Computed values

| crystal | symmetry | theory | result | expt. |
|---|---|---|---|---|
| rhombohedral RbPaN$_2$ | R$\bar{3}$m, #166 | r²SCAN shifted to the HSE06 gap | ordinary refractive index at 589 nm 2.62; refractive index n in the crystallographic c direction at λ = 589 nm 2.23 | - |
| orthorhombic GeB$_3$ | Imma, #74 | r²SCAN shifted to the HSE06 gap | refractive index along the a axis at 589 nm 3.74; RI at 589 nm (along b) 3.53; refractive index n in the crystallographic c direction at λ = 589 nm 3.12 | - |
| K2HfBr4Cl2 | C2/m | r²SCAN+rVV10 shifted to the HSE06 gap | refractive index for 589 nm light polarised at an angle of 27° to the a-axis 1.85; refractive index at 10° from [001] at a wavelength of 589 nm 1.91; RI at 589 nm (along b) 1.91 | - |
| α-quartz GeO2 | P3121 | r²SCAN shifted to the HSE06 gap | ordinary refractive index at 589 nm 1.69; refractive index n in the crystallographic c direction at λ = 589 nm 1.71 | refractive index = 1.695 (single crystal, at 589 nm, in the basal plane, polarizing microscope), refractive index = 1.735 (at 589 nm, along c, polarizing microscope) |
| triclinic C$_{24}$H$_{30}$N$_6$O$_6$S$_2$ | P$\bar{1}$, #2 | r²SCAN+rVV10 shifted to the HSE06 gap | refractive index at 589 nm for light polarized at 22° to b 1.64; refractive index for 589 nm light polarised at an angle of 21° to the a-axis 1.89; refractive index at 15° from [001] at a wavelength of 589 nm 2.11 | - |
| orthorhombic Np$_2$OCl$_8$ | Immm, #71 | r²SCAN+rVV10 shifted to the HSE06 gap | refractive index along the a axis at 589 nm 1.80; RI at 589 nm (along b) 2.02; refractive index n in the crystallographic c direction at λ = 589 nm 1.94 | - |
| Ba2ZnAs2 | Cmc21 | r²SCAN+rVV10 shifted to the HSE06 gap | refractive index along the a axis at 589 nm 3.52; RI at 589 nm (along b) 3.58; refractive index n in the crystallographic c direction at λ = 589 nm 3.51 | - |
| monoclinic Ga$_3$SiCN$_3$ | Pm, #6 | r²SCAN shifted to the HSE06 gap | RI at 589 nm (along b) 2.32; refractive index n in the crystallographic c direction at λ = 589 nm 2.33; refractive index along the a axis at 589 nm 2.36 | - |
| NaCdIn2(PO4)3 | C2/c | r²SCAN shifted to the HSE06 gap | refractive index at 47° from [001] at a wavelength of 589 nm 1.66; RI at 589 nm (along b) 1.68; refractive index for 589 nm light polarised at an angle of 22° to the a-axis 1.69 | - |
| monoclinic In$_2$AlSbSe$_6$ | C2/c, #15 | r²SCAN+rVV10 shifted to the HSE06 gap | refractive index at 589 nm normal to the bc plane 2.89; RI at 589 nm (along b) 3.10; refractive index n in the crystallographic c direction at λ = 589 nm 3.34 | - |
| hexagonal Cu$_3$Ta$_7$O$_{19}$ | P6$_3$/m, #176 | r²SCAN shifted to the HSE06 gap | ordinary refractive index at 589 nm 2.39; refractive index n in the crystallographic c direction at λ = 589 nm 2.49 | - |
| K2ReBr4F2 | C2/m | r²SCAN+rVV10 shifted to the HSE06 gap | index of refraction at 589 nm approximately perpendicular to the bc-plane 1.71; refractive index at 20° from [001] at a wavelength of 589 nm 1.98; refractive index at 589 nm for light polarized at 18° to b 1.98 | - |
| monoclinic K$_3$InSe$_3$ | C2/m, #12 | r²SCAN+rVV10 shifted to the HSE06 gap | refractive index for 589 nm light polarised at an angle of 37° to the a-axis 2.05; RI at 589 nm (along b) 2.15; refractive index at 47° from [001] at a wavelength of 589 nm 2.16 | - |
| orthorhombic Li$_5$SbS$_3$I$_2$ | Pnnm, #58 | r²SCAN shifted to the HSE06 gap | refractive index along the a axis at 589 nm 2.10; RI at 589 nm (along b) 2.19; refractive index n in the crystallographic c direction at λ = 589 nm 2.17 | - |
| triclinic C$_9$H$_4$Cl$_3$IO | P$\bar{1}$, #2 | r²SCAN+rVV10 shifted to the HSE06 gap | refractive index for 589 nm light polarised at an angle of 26° to the a-axis 1.72; refractive index at 589 nm for light polarized at 22° to b 1.91; refractive index at 24° from [001] at a wavelength of 589 nm 2.06 | - |
| triclinic Sr$_2$TiTaO$_6$ | P$\bar{1}$, #2 | r²SCAN+U shifted to the HSE06 gap | refractive index for 589 nm light polarised at an angle of 42° to the a-axis 2.20; refractive index at 41° from [001] at a wavelength of 589 nm 2.33; RI (λ = 589 nm, close to the ac-plane normal) 2.42 | - |
| monoclinic SrSF | C2/m, #12 | r²SCAN shifted to the HSE06 gap | RI at 589 nm (along b) 1.85; refractive index at 31° from [001] at a wavelength of 589 nm 1.88; refractive index for 589 nm light polarised at an angle of 45° to the a-axis 2.06 | - |
| triclinic Li$_2$W$_2$O$_7$ | P$\bar{1}$, #2 | r²SCAN shifted to the HSE06 gap | refractive index at 589 nm for light polarized at 39° to b 1.96; refractive index at 10° from [001] at a wavelength of 589 nm 2.05; refractive index for 589 nm light polarised at an angle of 37° to the a-axis 2.07 | - |
| tetragonal KNaPdH$_4$ | I$\bar{4}$m2, #119 | r²SCAN shifted to the HSE06 gap | ordinary refractive index at 589 nm 1.85; refractive index n in the crystallographic c direction at λ = 589 nm 1.83 | - |
| LiPuSn2Se4 | P2/m | r²SCAN+rVV10 shifted to the HSE06 gap | refractive index for 589 nm light polarised at an angle of 39° to the a-axis 3.36; RI at 589 nm (along b) 3.49; refractive index at 21° from [001] at a wavelength of 589 nm 3.65 | - |
| C2H5Li2NO6S | Pna21 | r²SCAN+rVV10 shifted to the HSE06 gap | refractive index along the a axis at 589 nm 1.55; RI at 589 nm (along b) 1.57; refractive index n in the crystallographic c direction at λ = 589 nm 1.63 | - |
| Ge2SiSe6 | C2/c | r²SCAN+rVV10 shifted to the HSE06 gap | refractive index at 13° from [001] at a wavelength of 589 nm 2.88; RI at 589 nm (along b) 3.04; refractive index for 589 nm light polarised at an angle of 12° to the a-axis 3.07 | - |
| tetragonal Rb$_2$BaNp$_2$S$_7$ | I4/mmm, #139 | r²SCAN+rVV10 shifted to the HSE06 gap | ordinary refractive index at 589 nm 2.40; refractive index n in the crystallographic c direction at λ = 589 nm 3.03 | - |
| Nb4VO12 | P1 | r²SCAN+U shifted to the HSE06 gap | refractive index n in the crystallographic c direction at λ = 589 nm 2.23; refractive index at 589 nm for light polarized at 29° to b 2.29; refractive index for 589 nm light polarised at an angle of 28° to the a-axis 2.36 | - |